At the MACE-MPA-0 (machine-learned potential) level, Mg3NCl2I in Pm shows a mean atomic volume of 23.8 Å3/atom.
At the AM05 level, InGa3As4 in Pmm2 (biaxially strained by -0.5% in the (010) plane) shows a mean atomic volume of 24.4 Å3/atom.
According to hybrid DFT (HSE06), MgY3Si2 in P4/mmm has a mean atomic volume of 23.5 Å3/atom.
At the DFT (LDA) level, CsCl-type MgO shows a mean atomic volume of 8.9 Å3/atom. As measured, MgO (Fm-3m) has a volume of 9.31 Å³/atom (296 K, diffraction).